First-principles data

Task: estimate the DFT-PBEsol result for TiNbN2 in P-6m2, no. 187.
Answer: mean atomic volume 10 Å^3/atom

Task: estimate the DFT-PBEsol result for rutile-type RuO2 (ε_[110] = +0.5%, uniaxial).
Answer: mean atomic volume 10 Å^3/atom
Experiment gives unstrained RuO2 (P42/mnm) a volume of 10.45 Å³/atom (diffraction).

Task: estimate the DFT-PBE result for CuAl3 in P4/mmm.
Answer: average DOS within approximately ±0.2 eV of the Fermi level 0.298 states/eV per atom and mean Fermi velocity ⟨v_F⟩ 11.11 10⁵ m/s

Task: estimate the optB86b-vdW result for YSeH in P-6m2, no. 187 (ε_[11-20] = +1.6%, uniaxial).
Answer: E_strain 1.968 meV per atom and σ (uniaxial, tension positive) 2.443 GPa

Task: estimate the DFT-PBE result for tetragonal LaC2 in I4/mmm.
Answer: average DOS within approximately ±0.2 eV of the Fermi level 0.303 states/eV per atom and mean Fermi velocity ⟨v_F⟩ 8.366 10⁵ m/s

Q: What does DFT (LDA) give for B2 MgAg in Pm-3m (+4.5% biaxial strain in the (001) plane, other dimensions held)?
A: The softest optical mode frequency at q = 0 (negative if unstable) is 187.7 1/cm.

Q: What does Stillinger-Weber (force field) give for ordered CdS0.5Te0.5 in P-4m2, no. 115 (+0.75% biaxial strain parallel to (001))?
A: The E_strain is 0.747 meV per atom and the average in-plane stress (σ_xx + σ_yy)/2 (tensile > 0) is 0.549 GPa.

Q: What does PBE0@PBE give for beta-SiC (under 10 GPa)?
A: The calculated direct band gap is 6.477 eV.
In the lab, SiC (3C, F-43m) at ambient pressure shows a smallest direct gap of 6.0 eV (298 K).

Q: What does DFT-PBEsol give for HfRu in Pm-3m, no. 221 (same cell size and shape as TiRu)?
A: The room-temperature resistivity is 3 μΩ-cm.

Task: estimate the DFT-r2SCAN result for Mg2Si in Fm-3m (-0.75% uniaxial strain along [110]).
Answer: mean atomic volume 21 Å^3/atom
Measurements on unstrained Mg2Si (Fm-3m) find a volume of 21.34 Å³/atom (diffraction).

Q: What does DFT-r2SCAN give for PbSe2 in P42/mnm?
A: The mean atomic volume is 31 Å^3/atom.

Task: estimate the PET-MAD-S 1.6 (machine-learned potential) result for Sb2GaP2As in I-4m2.
Answer: E_form 0.2 eV/atom

Task: estimate the LAK result for NaTiS2 in R-3m, no. 166.
Answer: average DOS within approximately ±0.2 eV of the Fermi level 0.629 states/eV per atom and mean Fermi velocity ⟨v_F⟩ 3.132 10⁵ m/s

Task: estimate the DFT-PBE result for InAl3N4 in P3m1.
Answer: calculated direct band gap 1.331 eV

Task: estimate the DFT (LDA) result for Li2PdSb in F-43m.
Answer: bulk modulus B_0 83 GPa

Task: estimate the DFT-PBE result for TaV2CN2 in P3m1, no. 156.
Answer: calculated bandgap energy 0.0 eV

Q: What does DFT-r2SCAN give for rock-salt TiC?
A: The average DOS within approximately ±0.4 eV of the Fermi level is 0.131 states/eV per atom.

Q: What does PET-OMat-S (machine-learned potential) give for Na2HgO2 in I4/mmm, no. 139 (-3% biaxial strain parallel to (001))?
A: The E_strain is 8.015 meV per atom and the average in-plane stress (σ_xx + σ_yy)/2 (tensile > 0) is -2.906 GPa.

Task: estimate the PET-MAD-S 1.6 (machine-learned potential) result for AlB2-type HfB2 in P6/mmm, no. 191.
Answer: mean atomic volume 10 Å^3/atom
As measured, it has a volume of 9.90 Å³/atom (diffraction).

Task: estimate the DFT-PBEsol result for YLi2B2C in I4/mmm.
Answer: mass density 3.014 g/cc, nearest-neighbor distance averaged over all atoms 1.927 angstrom, a-axis length 3.525 angstrom, unit-cell edge length c 12.10 angstrom and mean Li-site bond distance (CN = 4) 2.366 angstrom

Q: What does DFT-PBEsol give for CrB-type LaGa?
A: The a-axis length is 4.462 angstrom, the b is 11.39 angstrom, the unit-cell edge length c is 4.170 angstrom, the mass density is 6.537 g/cc and the nearest-neighbor distance averaged over all atoms is 2.878 angstrom.
Experiment gives it a = 4.493 Å (on the paper's own axes).

Task: estimate the DFT-r2SCAN result for GaB2N2P in I-4m2, no. 119 (+3.6% biaxial strain parallel to (001)).
Answer: calculated bandgap energy 1.3 eV

Task: estimate the PBE+D4 result for Bi2O2Se in I4/mmm (+2.25% biaxial strain in the (001) plane) (remark: doubtful: the gap is so narrow that the bands may be inverted).
Answer: orientationally averaged effective hole mass (harmonic average) 0.487 mₑ
In experiments on unstrained Bi2O2Se (I4/mmm), the hole mass is 2.41 m_e (single crystal, longitudinal, ARPES).

Q: What does DFT-PBEsol give for RuNi in R-3m, no. 166 (remark: without LO-TO splitting)?
A: The highest phonon wavenumber at q = 0 (without LO–TO splitting) is 249 1/cm.